Computed values

Task: estimate the rVV10 result for CSe2 (R-3c, no. 167) (at 1 GPa).
Answer: electron effective mass 1.27 electron masses

Task: estimate the HLE17 result for 3R-MoSe2 (R3m) (remark: doubtful).
Answer: electron effective mass 0.76 electron masses
As measured, MoSe2 (1H monolayer, P63/mmc) has an electron mass of 0.8 m_e (monolayer, temperature dependence of Shubnikov-de Haas oscillation amplitude).

Q: What does r2SCAN give for Pb6Mg4Se4TeS5 (Pm, no. 6)?
A: The electron effective mass is 0.33 electron masses.

Q: What does PBEsol give for Cs2KMoBr6 (Fm-3m, no. 225)?
A: The electron effective mass is 1.53 electron masses.

Task: estimate the PBEsol result for CaZrN2 (R-3m, no. 166).
Answer: electron effective mass 0.24 electron masses

Q: What does LDA give for KCNS (Pbcm, no. 57) (+1% uniaxial strain along [100])?
A: The electron effective mass is 0.80 electron masses.

Task: estimate the r2SCAN result for Mg2SnSiAs4 (I-42m, no. 121).
Answer: electron effective mass 0.08 electron masses

Q: What does r2SCAN+D3(BJ) give for C12H4Cl4S4 (P21/c, no. 14) (at 4 GPa)?
A: The electron effective mass is 5.79 electron masses.

Q: What does r2SCAN give for ordered Na0.75Li0.25Se (Amm2, no. 38) (remark: doubtful)?
A: The electron effective mass is 0.61 electron masses.

Task: estimate the SOGGA result for C46H26Br6N8O12 (P-1, no. 2) (at 2 GPa) (remark: doubtful).
Answer: electron effective mass 4.70 electron masses

Task: estimate the PBEsol result for Li2CuSbS4 (Pc, no. 7).
Answer: electron effective mass 0.33 electron masses

Task: estimate the LDA+U result for Li8SnGeO8 (Amm2).
Answer: electron effective mass 0.59 electron masses

Task: estimate the r2SCAN result for Cd3STe2 (Imm2, no. 44) (-1% biaxial strain in the (001) plane).
Answer: electron effective mass 0.10 electron masses

Q: What does PBEsol give for SrCuSF (P4/nmm)?
A: The electron effective mass is 0.32 electron masses.

Task: estimate the M06-SX result for Mg2Hg4Se4TeS (Cm, no. 8).
Answer: electron effective mass 0.10 electron masses

Q: What does PBEsol give for Ga2Al2NAs3 (P-4m2, no. 115)?
A: The electron effective mass is 0.07 electron masses.

Task: estimate the r2SCAN result for bromoform (CHBr3) (P63, no. 173) (at 4 GPa).
Answer: electron effective mass 0.90 electron masses

Task: estimate the TASK result for SiSe2 (P-3m1, no. 164) (+2.25% biaxial strain in the (0001) plane, other dimensions held).
Answer: electron effective mass 0.36 electron masses

Q: What does LDA give for Sn3S2Se4 (P3m1)?
A: The electron effective mass is 0.33 electron masses.

Task: estimate the rVV10 result for S2As2O9 (P21/c) (at 2 GPa).
Answer: electron effective mass 1.35 electron masses

Task: estimate the PBEsol result for SrLu2HfO6 (R-3, no. 148) (-2% biaxial strain in the (0001) plane).
Answer: electron effective mass 0.43 electron masses

Q: What does HSE06 give for ZnSnO3 (R32, no. 155)?
A: The electron effective mass is 0.23 electron masses.

Task: estimate the r2SCAN result for Mg2SnZnO4 (P2/m, no. 10) (remark: doubtful).
Answer: electron effective mass 0.48 electron masses

Q: What does PBEsol give for Pb4CdSe2Te3 (R3m, no. 160) (remark: doubtful: the gap is so narrow that the bands may be inverted)?
A: The electron effective mass is 0.50 electron masses.